Task: estimate the SCAN+rVV10 result for SnPb5Te6 [C2/m, No. 12].
Answer: theoretical smallest direct gap 0.561 eV

Q: What does DD-PBE0 give for HgMgS2 [Pmc2_1, No. 26]?
A: The theoretical smallest direct gap is 2.313 eV.

Task: estimate the rev-vdW-DF2 result for Sc2La4O9 [P3m1, No. 156].
Answer: theoretical smallest direct gap 3.163 eV

Q: What does LDA give for o-HfO2 [Pca2_1, No. 29] ((100) plane strained biaxially by -2%)?
A: The theoretical smallest direct gap is 4.525 eV.
As measured, unstrained HfO2 (monoclinic, P21/c) has a smallest direct gap of 5.61 eV (powder, 300 K, diffuse reflectance).

Q: What does r2SCAN0 give for GaTlLi2Te4 [I-4, No. 82] (uniaxial strain ∥ [001]: +1%)?
A: The theoretical smallest direct gap is 2.519 eV.

Q: What does r2SCAN0 give for Hg2Be2STe3 [Pmm2, No. 25] (-3% biaxial strain parallel to (001), zero out-of-plane strain)?
A: The theoretical smallest direct gap is 1.970 eV.

Task: estimate the HSE06@PBE result for GaAl2P3 [P3m1] (+3% uniaxial strain along [0001]).
Answer: theoretical smallest direct gap 2.942 eV

Q: What does HSE06 give for MoNb2O8 [P1, No. 1] ((001) plane strained biaxially by +2.4%)?
A: The theoretical smallest direct gap is 4.034 eV.

Task: estimate the HSE06+D3(BJ) result for W4S3Se5 [P3m1, No. 156] ((0001) plane strained biaxially by -2.4%).
Answer: theoretical smallest direct gap 1.563 eV

Task: estimate the r2SCAN-L result for AuAg3Se2 [R32, No. 155] (uniaxial strain ∥ [11-20]: -2%) (remark: doubtful: the gap is so narrow that the bands may be crossed or inverted).
Answer: theoretical smallest direct gap 0.500 eV
When unstrained AuAg3Se2 (I4132) is measured, the band gap is 0.9 eV (powder, diffuse reflectance).

Q: What does HISS give for ZnHg3MgTe5 [R3m, No. 160] (P = 4.5 GPa)?
A: The theoretical smallest direct gap is 1.174 eV.

Task: estimate the WC result for Zn3S2Te [P3m1] (-1% biaxial strain in the (0001) plane).
Answer: theoretical smallest direct gap 0.148 eV

Q: What does HSE06 give for ScAuFr2Br2Cl4 [I4/mmm, No. 139]?
A: The theoretical smallest direct gap is 3.920 eV.

Q: What does r²SCAN give for CdHfN2 [R-3m] (on the lattice of ZnHfN2)?
A: The theoretical smallest direct gap is 2.187 eV.

Task: estimate the r2SCAN+rVV10 result for MoS3 [Pnma].
Answer: theoretical smallest direct gap 1.304 eV

Task: estimate the LDA result for InScN2 [R-3m, No. 166] ((0001) plane strained biaxially by +2.4%).
Answer: theoretical smallest direct gap 2.045 eV

Task: estimate the MN15-L result for RbAu [Fm-3m].
Answer: theoretical smallest direct gap 2.138 eV

Task: estimate the HISS result for RbAgSiF6 [P312].
Answer: theoretical smallest direct gap 6.365 eV

Task: estimate the AM05 result for ScNbO4 [Cmc21] (+2.4% biaxial strain in the (001) plane, other dimensions held).
Answer: theoretical smallest direct gap 2.649 eV
In experiments on ScNbO4 (P2/c), the optical gap is 4.8 eV (from a fit with excitons, not a Tauc plot, at room temperature, by diffuse reflectance, on a powder).

Task: estimate the mTASK result for Ga6InP4Sb3 [Cm, No. 8] (lattice fixed to that of InGa6As4Sb3).
Answer: theoretical smallest direct gap 0.498 eV

Q: What does RS-DDH give for In3AlN4 [Pm]?
A: The theoretical smallest direct gap is 1.430 eV.

Q: What does mTASK give for CaO [P63/mmc] (+0.75% biaxial strain in the (0001) plane)?
A: The theoretical smallest direct gap is 5.704 eV.
As measured, unstrained CaO (NaCl structure, Fm-3m) has a smallest direct gap of 6.88 eV (2 K, at X).

Q: What does OFR2 give for Cs3Fr3H2F4 [C2/m, No. 12]?
A: The theoretical smallest direct gap is 2.994 eV.

Q: What does HISS+SOC give for ZnPb5Se6 [C2/m, No. 12]?
A: The theoretical smallest direct gap is 1.047 eV.

Task: estimate the HSE06+D3(BJ) result for Sn2ZrS5Se [P3m1, No. 156].
Answer: theoretical smallest direct gap 1.840 eV, hole mass (harmonic mean over directions) 0.630 m_e, shear modulus (Hill average) 28.23 GPa, Young's modulus (Hill average) 69.60 GPa, elastic constant C11 143.7 GPa and elastic constant C12 34.67 GPa

Task: estimate the HSE06+D3(BJ) result for BeTe [P-3m1, No. 164].
Answer: theoretical smallest direct gap 3.368 eV
In the lab, BeTe (F-43m) shows a smallest direct gap of 4.1 eV (298 K).

Q: What does HSE06 give for Mg6GeO8 [Fm-3m] (at 6 GPa)?
A: The theoretical smallest direct gap is 6.475 eV.

Q: What does r2SCAN+D3(BJ) give for ZrHfS4 [P-3m1, No. 164]?
A: The theoretical smallest direct gap is 1.829 eV.

Task: estimate the HSE12 result for LaPtSbO6 [P312] (-1.6% biaxial strain in the (0001) plane).
Answer: theoretical smallest direct gap 4.936 eV

Q: What does HSE06 give for Cs2TeO4 [I4/mmm, No. 139]?
A: The theoretical smallest direct gap is 3.668 eV, the hole mass (harmonic mean over directions) is 1.627 m_e, the shear modulus (Hill average) is 22.88 GPa, the Young's modulus (Hill average) is 53.11 GPa, the elastic constant C11 is 148.8 GPa and the elastic constant C12 is 16.74 GPa.

Task: estimate the SCAN result for stannite CuZn2InS4 [I-42m] (+2.4% uniaxial strain along [110], other dimensions held).
Answer: theoretical smallest direct gap 1.009 eV

Q: What does LDA (VWN) give for ZnO [I4/m, No. 87]?
A: The theoretical smallest direct gap is 1.077 eV.
Measurements on ZnO (P63mc) find a band gap of 3.24 eV (powder, diffuse reflectance).